When YZn3P3 (P63/mmc) is calculated with DFT-HSE06, the average volume per atom is 20 Å^3/atom. We ran r2SCAN+rVV10 fit to orders, mean field on Rb$_{2}$Mn$_{3}$Te$_{4}$ (Ibam) (transition: Néel) and found that its molecular-field Néel point (fit to ordered spin states) is 813 K. We ran DFT-r2SCAN on UB3C3 (Pm-3n) and found that its theoretical E$_{gap}$ is 0.0 eV. When NO$_{3}$I (P-1) is calculated with r2SCAN+rVV10, the mass per unit volume is 3.54 g/cm³, the energy above the convex hull of competing phases is 127 meV/atom and the cohesive energy per atom is 3.08 eV per atom. When KVB$_{2}$O$_{6}$ (Cc) is calculated with DFT-r2SCAN, the average volume per atom is 12 Å^3/atom. When MnGe3O7 (R-3) is calculated with r2SCAN+U+rVV10, the mass per unit volume is 5.17 g/cm³. When Co3Ni2Be4P (P4/nmm) is calculated with DFT-r2SCAN (remark: the magnetic order is undecided), the net magnetic moment μ is 0.0 μB/atom. When AgBiS2 (phase not stated) is measured, the formation enthalpy is -118.6 kJ/mol (298 K, EMF). We ran r2SCAN+D4 on AgBiS$_{2}$ (P3m1) and found that its formation enthalpy is -0.3 eV per atom. When TiNiZn (P6$_{3}$/mmc) is calculated with DFT-PBE, the formation enthalpy is -0.3 eV per atom. When ScTaMoO$_{7}$ (P31c) is calculated with DFT-r2SCAN, the net magnetic moment μ is 0.0 μB/atom. When CrBr$_{2}$ (P2$_{1}$/c) is calculated with r2SCAN+rVV10, the average volume per atom is 26 Å^3/atom. We ran DFT-r2SCAN on Li$_{7}$H$_{3}$O$_{2}$ (I4/mmm) and found that its theoretical E$_{gap}$ is 2.1 eV. We ran r2SCAN+rVV10 on Nb2I5Cl (P-1) and found that its theoretical smallest direct gap is 0.81 eV. We ran DFT-r2SCAN on double perovskite Sr$_{2}$CuOsO$_{6}$ and found that its maximum magnetic moment on an individual atom is 0.82 Bohr magnetons, its spontaneous magnetization is 0.09 T, its magnitude of the spin polarization at the Fermi level is 100 % and its E(lowest non-FM order) − E(FM) is -20 meV per magnetic atom. We ran r2SCAN+rVV10 on trigonal LiSmSe2 (P-3m1) and found that its average volume per atom is 24 Å^3/atom. Experiment gives I (Cmce) a volume of 41.15 Å³/atom (100 K, diffraction). We ran DFT-PBE on I (Fm-3m) and found that its average volume per atom is 35 Å^3/atom. When Ba$_{3}$Mn$_{2}$O$_{5}$ (C2/m) is calculated with r2SCAN+U, the maximum magnetic moment on an individual atom is 4.04 Bohr magnetons, the spontaneous magnetization is 0.00 T and the E(lowest non-FM order) − E(FM) is -10 meV per magnetic atom. When TlPt$_{2}$Se$_{3}$ (R-3m) is calculated with DFT-HSE06, the theoretical E$_{gap}$ is 1.4 eV. We ran DFT-HSE06 on T-La2CuO4 (I4/mmm) and found that its net magnetic moment μ is 0.0 μB/atom. When Ni$_{3}$FeS$_{4}$ (P-3m1) is calculated with DFT-r2SCAN, the maximum magnetic moment on an individual atom is 3.25 Bohr magnetons, the spontaneous magnetization is 0.20 T and the magnitude of the spin polarization at the Fermi level is 97 %. We ran DFT-r2SCAN on CaAlGe (P-6m2) and found that its average volume per atom is 23 Å^3/atom. When MnVF$_{4}$ (P2) is calculated with r2SCAN+U, the average volume per atom is 13 Å^3/atom. When CoSnO$_{3}$ (R3c) is calculated with r2SCAN+U, the maximum magnetic moment on an individual atom is 2.57 Bohr magnetons, the spontaneous magnetization is 0.00 T and the E(lowest non-FM order) − E(FM) is -17 meV per magnetic atom. We ran r2SCAN+rVV10 on Sc(SO$_{4}$)Br (P4/nmm) and found that its average volume per atom is 16 Å^3/atom. We ran DFT-HSE06 on RbAsF$_{6}$ (R-3) and found that its theoretical smallest direct gap is 8.25 eV. We ran DFT-r2SCAN on NiCoF$_{6}$ (R-3) and found that its shear modulus μ is 47 GPa and its E-modulus is 108 GPa. When Cl2O4 (P21) is calculated with r2SCAN+D4, the theoretical smallest direct gap is 3.48 eV. When Ba$_{2}$Mo$_{5}$O$_{8}$N (P4/mmm) is calculated with DFT-r2SCAN, the formation enthalpy is -2.1 eV per atom. We ran r2SCAN+rVV10 on Ba2PtAuBi6 (Fm-3m) and found that its average volume per atom is 34 Å^3/atom. We ran DFT-HSE06 on LiTlCl4 (P-42c) and found that its formation enthalpy is -1.1 eV per atom. When CuFe$_{2}$VS$_{4}$ (P-42m) is calculated with DFT-r2SCAN, the maximum magnetic moment on an individual atom is 2.88 Bohr magnetons, the spontaneous magnetization is 0.00 T and the E(lowest non-FM order) − E(FM) is -38 meV per magnetic atom. Measurements on KLiSO4 (P63) find a volume of 14.12 Å³/atom (diffraction). We ran DFT-r2SCAN on KLiSO4 (P31c) and found that its average volume per atom is 14 Å^3/atom.